| Compound | Symmetry | Case | Method | Remark | Result | experiment |
|---|---|---|---|---|---|---|
| Ru2NiSnSi2 | P4/mmm | - | GGA-PBEsol | - | wavenumber of the lowest-lying optical phonon at the Brillouin zone centre (negative if imaginary) 69.17 cm-1 | - |
| Cu3Se2 (copper selenide) | R32, No. 155 | - | HSE | - | theoretical VBM–CBM gap 0.00 eV | - |
| TaMoCo intermetallic | P3m1, No. 156 | - | GGA-PBEsol | - | net magnetic moment μ 0.18 Bohr magnetons per atom | - |
| Ge2Sb4SeTe7 | Pm, No. 6 | +2.25% shear strain between [010] and [001] | GW (G0W0 from HSE06) | doubtful | theoretical VBM–CBM gap 0.48 eV | - |
| Co5Ge (cobalt germanide) | P-3m1, No. 164 | - | MACE-MPA-0 (machine-learned potential) | - | formation energy 0.00 eV/atom | - |
| B6NP3Sb2 | P3m1, No. 156 | - | HSE | - | theoretical VBM–CBM gap 0.00 eV | - |
| Ce2HfO6 | P-3m1 | - | B3LYP | - | theoretical minimum vertical band gap 3.430 eV | - |
| BaBiO3 | Pm-3m | at 1.5 GPa | GGA-PBEsol | - | volume 16.4 Å^3/atom | BaBiO3 (C2/m) at ambient pressure: volume 16.35 Å³/atom (diffraction) |
| corundum-type Mg4O9Ta2 | - | - | GGA-PBEsol | - | CBM effective mass 1.11 m_0 | - |
| LaErLi2Si2 (lanthanum erbium lithium silicide) | P-3m1, No. 164 | on the lattice of LaErCu2Si2 | HISS | - | density of states within about 0.2 eV of the Fermi energy 0.161 states/eV per atom; electron spin polarization in an energy window around EF 14.95 %; largest on-site spin moment 3.032 μB | - |
| Rb2KCu3Bi2 intermetallic | R-3m, No. 166 | - | MACE-MPA-0 (machine-learned potential) | - | formation energy -0.07 eV/atom | - |
| BaNiS2O8 | R-3 | on the lattice of BaNiSe2O8 | LAK | - | net magnetic moment μ 0.17 Bohr magnetons per atom | - |
| wadsleyite (Mg2O4Si) | Imma, No. 74 | +1.2% biaxial strain in the (001) plane | r²SCAN | - | CBM effective mass 0.40 m_0 | - |
| C14H12F12I2N2 | P-1, No. 2 | at 4 GPa | rVV10 | doubtful | directionally averaged hole effective mass (harmonic mean) 3.140 m_0 | - |
| KLaNb2O6 (potassium lanthanum niobium oxide) | C2/m, No. 12 | on the lattice of KLaTi2O6 | r²SCAN | - | theoretical VBM–CBM gap 0.00 eV | - |
| PdNiSn4 | P4/mmm | - | rSCAN | doubtful: it includes the strain energy of another functional's geometry | formation energy -0.22 eV/atom | - |